First-principles data

Q: What does r²SCAN+D3(BJ) give for Al8Te2Se3S3 (space group No. 8)?
A: The atomic volume is 25.3 Å³ per atom.

Q: What does DFT-LDA give for Ge3N4 (space group P31c)?
A: The lattice constant a is 8.165 Å, the c is 5.903 Å, the ρ is 5.338 g/cm³, the average distance from each atom to its closest neighbor is 1.821 Å, the minimum distance from N to its nearest neighbors is 1.814 Å and the distance from N to its farthest first-shell neighbor is 1.838 Å.
As measured, it has a = 8.202, c = 5.941 Å (α) and a density of 5.25 g/cm³ (α).

Task: estimate the LAK result for TaNb2VO10 (tantalum niobium vanadium oxide) (space group No. 81).
Answer: theoretical band gap 2.66 eV

Q: What does DFT-LDA give for NbN (space group Fm-3m)?
A: The atomic volume is 10.3 Å³ per atom.
In experiments on it, the volume is 10.57 Å³/atom (diffraction).

Task: estimate the DFT (PBEsol) result for ordered Ga0.25Al0.75N (space group No. 8) (ε_biax = -0.5% in the (001) plane).
Answer: atomic volume 10.6 Å³ per atom

Task: estimate the rev-vdW-DF2 result for NbNI (space group No. 187).
Answer: E_f -0.27 eV atom⁻¹

Task: estimate the DFT (PBEsol) result for CdHgZn2S4 (cadmium mercury zinc sulfide) (space group No. 8) (ε_biax = -3% in the (100) plane).
Answer: distance from Hg to its farthest first-shell neighbor 2.510 Å and ε_⊥ (normal to the (100) plane) 2.361 %

Task: estimate the DFT (PBE) result for HfZrTiN3 (hafnium zirconium titanium nitride) (space group No. 156) (ε_biax = -1.5% in the (0001) plane).
Answer: lattice constant a 3.121 Å, c 7.809 Å, ρ 9.066 g/cm³, average distance from each atom to its closest neighbor 2.199 Å, minimum distance from Zr to its nearest neighbors 2.263 Å and distance from Zr to its farthest first-shell neighbor 2.295 Å

Task: estimate the r2SCAN meta-GGA result for SrCu2Sb2 (space group P4/nmm) (-1% biaxial strain in the (001) plane).
Answer: N(E) within ~0.2 eV of E_F 0.275 states/eV per atom, strain-induced change in total energy 1.679 meV atom⁻¹ and average in-plane stress (σ_xx + σ_yy)/2 (tensile > 0) -1.084 GPa

Q: What does GFN1-xTB (tight binding) give for HfZrTi2Se8 (hafnium zirconium titanium selenide) (space group No. 25) (ε_biax = +2% in the (001) plane) (remark: doubtful: the average over energy may be far from the value at the Fermi level itself, and can even change the other way)?
A: The N(E) within ~0.4 eV of E_F is 0.961 states/eV per atom.

Q: What does DFT (PBEsol) give for SnSi5Ge6 (space group No. 5) ([010] axis strained uniaxially by +2%)?
A: The hole effective mass (harmonic mean over directions) is 0.112 m₀, the strain-induced change in total energy is 2.739 meV atom⁻¹ and the uniaxial stress σ (positive in tension) is 2.013 GPa.

Task: estimate the WC result for SrPbZrHfO6 (space group I-4) (remark: doubtful: it includes the strain energy of another functional's geometry).
Answer: E_f -2.97 eV atom⁻¹

Task: estimate the DFT (PBEsol) result for Ba3CdSn4O12 (space group Pmm2).
Answer: ρ 7.183 g/cm³, average distance from each atom to its closest neighbor 2.165 Å, lattice constant a 5.824 Å, b-axis lattice constant 8.155 Å, c 5.798 Å and average distance from the Cd site to its 12 nearest neighbors 2.869 Å

Task: estimate the DFT (PBEsol) result for PdCoGaAl intermetallic (space group No. 99) (under 4 GPa pressure).
Answer: atomic volume 12.5 Å³ per atom

Q: What does DFT (PBEsol) give for In7PAs6 (space group No. 146) (ε_biax = -1.5% in the (11-20) plane)?
A: The atomic volume is 27.3 Å³ per atom.

Task: estimate the DFT (PBE) result for a sheet of WSeS (+2.25% uniaxial strain along a shortest lattice vector) (remark: doubtful).
Answer: valence band maximum below the vacuum level 5.26 eV